## monoclinic ZrO2 [P21/c, no. 14], point defect Vac_O (q = 0) (4-fold site), 24-atom cell, Zr-rich
MACE-MPA-0 (machine-learned potential) results
E_f: 0.79 eV

## Fe, (001) thin film, about 9 Å thick, with Cu for the outermost Fe
DFT (PBEsol) results
near-Fermi-level density of states (DOS, window half-width ≈ 0.2 eV): 0.813 states/eV per atom
spin polarisation near the Fermi level: -41.38 %
largest single-site spin moment (m_max): 2.415 μ_B

## FeCo2Ni [Cmmm], Al substituting for Ni, 25% Al
DFT (PBEsol) results
near-Fermi-level density of states (DOS, window half-width ≈ 0.4 eV): 1.095 states/eV per atom
spin polarisation near the Fermi level: -60.90 %
total spin moment per cell: 24.52 μ_B
largest single-site spin moment (m_max): 2.595 μ_B

## Mo3Fe3Al2C2 [P-4m2, no. 115], point defect Mo_Fe (q = 0) (10-fold site), 30-atom cell, from the pure elements
DFT (PBE) results
E_f: 0.53 eV

## GeSi5N8 [Pm, no. 6], point defect O_N (site 1 of 8), 12.5% O
PBE+D3(BJ) results
total spin moment per cell: 1 μ_B
largest single-site spin moment (m_max): 0.193 μ_B

## MgHgZn3S5 [R3m], (11-20) surface, 5.8 Å film
PBE+D3 results
remark: doubtful: it includes the strain energy of another functional's geometry
specific surface energy: 0.71 J/m²

## ScSi2NbTe8 [Cm, no. 8]
PET-OMAD-S (machine-learned potential) results
average volume per atom: 27.0 A^3/atom

## TaNb2C3 [P-3m1, no. 164], point defect Ti_Nb, 1 in 8
PET-OMat-S (machine-learned potential) results
ΔE_sub: -0.95 eV

## Rb2Pd3Se4 [Fddd, no. 70], (0 1 0) surface plane, 8.3 Å film
DFT (PBEsol) results
average nearest-neighbor distance ⟨dNN⟩: 2.640 Å
z_max − z_min of the slab's atomic positions: 6.889 Å
shortest interatomic distance d_min: 2.369 Å

## NbMoSSe3 [P3m1, no. 156]
optB86b-vdW results
remark: doubtful: it includes the strain energy of another functional's geometry
ΔHf: -0.85 eV atom⁻¹

## ScAlO3 [C2/m, no. 12], (1 0 0) surface plane, 12.5 Å film
DFT (PBE) results
average nearest-neighbor distance ⟨dNN⟩: 1.842 Å
z_max − z_min of the slab's atomic positions: 10.31 Å
shortest interatomic distance d_min: 1.766 Å

## SiO2 [Cc, no. 9]
DFT (PBE) results
lattice constant a: 5.102 Å
unit-cell parameter b: 8.784 Å
c: 8.421 Å
density: 2.116 g/cm^3
average nearest-neighbor distance ⟨dNN⟩: 1.622 Å
β (conventional cell): 91.39 °
experiment: a = 18.54, b = 4.99, c = 23.83 Å (X-ray diffraction, on the paper's own axes), density 2.27 g/cm³ (tridymite (monoclinic))

## HfSnO4 [Cmmm, no. 65], point defect Sn_Hf (q = 0), 24-atom cell, from the pure elements
TPSS results
remark: doubtful: it includes the strain energy of another functional's geometry
E_f: 5.67 eV

## MoAlB [C2/c, no. 15]
DFT (PBEsol) results
near-Fermi-level density of states (DOS, window half-width ≈ 0.4 eV): 0.234 states/eV per atom

## tetragonal TiH2, (1 0 1) surface plane, 12.6 Å film
PET-OMAD-S (machine-learned potential) results
specific surface energy: 1.37 J/m²

## Ba2Sc4HfZrO12 [Pm]
HSEsol results
theoretical electronic band gap: 4.98 eV

## β-ZrNCl, 2D sheet, 2 layers
PBE+D3(BJ) results
average nearest-neighbor distance ⟨dNN⟩: 2.336 Å
vertical distance between the top and bottom atoms: 15.44 Å
mean interlayer d-spacing: 9.200 Å

## NiPt5GeSi5 [Pm]
DFT (PBE) results
near-Fermi-level density of states (DOS, window half-width ≈ 0.4 eV): 0.234 states/eV per atom
ΔH_mix relative to Ni6GeSi5 (Pm) and Pt6GeSi5 (Pm): 17.87 meV/atom

## ZrB2, (11-20) film, about 8 Å thick
r2SCAN meta-GGA results
WF: 3.99 eV

## Li2LuCl5 [I4/m, no. 87], (1 0 0) surface plane, 4.0 Å film
HSE06@PBE results
theoretical electronic band gap: 3.60 eV

## 1T-HfS2 [P-3m1]
DFT-LDA results
theoretical electronic band gap: 0.56 eV
experiment: band gap 1.96 eV (indirect)

## TlBiSe2 [R-3m, no. 166], (11-20) surface plane, 8.6 Å film
DFT (PBEsol) results
remark: doubtful: it includes the strain energy of another functional's geometry
specific surface energy: 0.34 J/m²

## LiAlC [F-43m, no. 216]
rev-vdW-DF2 results
average volume per atom: 9.9 A^3/atom

## 24H-CdI2 [P3m1], sheet, 1 layer
PBE0@PBE results
electron affinity: 3.22 eV